First-principles data

Q: What does rev-vdW-DF2 give for Cd4SbB3O10 in Cm, monoclinic?
A: The calculated minimum direct energy gap is 2.664 eV.

Task: estimate the GFN1-xTB (tight binding) result for SnGe in F222 (-1.2% biaxial strain in the (100) plane).
Answer: average volume per atom 20.0 Å³ per atom

Task: estimate the PBE result for O3-RhNaO2 in R-3m, rhombohedral (+1.5% (0001) biaxial strain).
Answer: total energy per atom referenced to zero strain 4.553 meV/atom and mean in-plane stress σ∥ (positive = tensile) 4.242 GPa

As measured, InTe (Fm-3m) has a volume of 29.22 Å³/atom (diffraction).
Task: estimate the PBE+D3(BJ) result for InTe in C2/m.
Answer: average volume per atom 30.5 Å³ per atom

When unstrained AuBr (I41/amd) is measured, the volume is 27.85 Å³/atom (diffraction).
Q: What does PBE+D3(BJ) give for I-AuBr in I41/amd, tetragonal (-1.5% (001) biaxial strain)?
A: The average volume per atom is 27.6 Å³ per atom.

Task: estimate the PBEsol result for Sc2InGaO6 in R3 (+2.4% uniaxial strain along [11-20]).
Answer: total energy per atom referenced to zero strain 4.256 meV/atom and uniaxial stress (+ tensile, − compressive) 5.230 GPa

Q: What does r2SCAN give for ordered Hf0.2Zr0.8O2 in I4/m, tetragonal?
A: The calculated band gap Eg is 3.93 eV.

Task: estimate the r2SCAN result for Ag3SBr in R3, rhombohedral (in the unit cell of Ag3SI) (remark: doubtful).
Answer: reciprocal of the direction-averaged inverse hole effective mass 1.848 mₑ

Task: estimate the PBE result for TaSi3C2Ge2 in P3m1, trigonal.
Answer: DOS near EF (about ±0.2 eV) 0.216 states/eV per atom

Q: What does PBE give for CdPbTe2 in R-3m, rhombohedral (-0.75% (0001) biaxial strain)?
A: The calculated band gap Eg is 0.00 eV.

Task: estimate the PBEsol result for CaS in Fm-3m, cubic (in the unit cell of CaSe).
Answer: orientationally averaged electronic relative permittivity εr,∞ 4.955, directionally averaged long-wavelength refractive index 2.226 and optical birefringence (extraordinary minus ordinary) 0.000

Q: What does PBEsol give for LaGe2SbTe5 in P3m1, trigonal?
A: The conduction-band effective mass is 0.23 mₑ.

As measured, Hf2Cu (I4/mmm) has a volume of 18.64 Å³/atom (diffraction).
Q: What does SevenNet-l3i5 (machine-learned potential) give for MoSi2-type Hf2Cu in I4/mmm?
A: The average volume per atom is 18.7 Å³ per atom.

Q: What does r2SCAN give for FeLi3 in Pm-3m?
A: The DOS near EF (about ±0.2 eV) is 0.489 states/eV per atom, the mean Fermi velocity ⟨vF⟩ is 4.467 10⁵ m/s, the spin polarization around the Fermi energy is -39.87 % and the maximum atom-resolved spin moment is 3.179 Bohr magnetons.

Q: What does PBE give for ordered Sn0.2Ge0.4Si0.4 in R3m, rhombohedral?
A: The a-axis length is 4.113 Å, the lattice constant c is 50.49 Å, the crystallographic density Dx is 4.312 g/cm^3 and the average distance from each atom to its closest neighbor is 2.457 Å.

Task: estimate the PBE result for SnGeSi in Cm (-0.8% biaxial strain in the (001) plane).
Answer: a-axis length 13.81 Å, cell parameter along the b axis 4.173 Å, lattice constant c 5.983 Å, crystallographic density Dx 4.666 g/cm^3, average distance from each atom to its closest neighbor 2.470 Å and minimum first-shell distance around Si 2.352 Å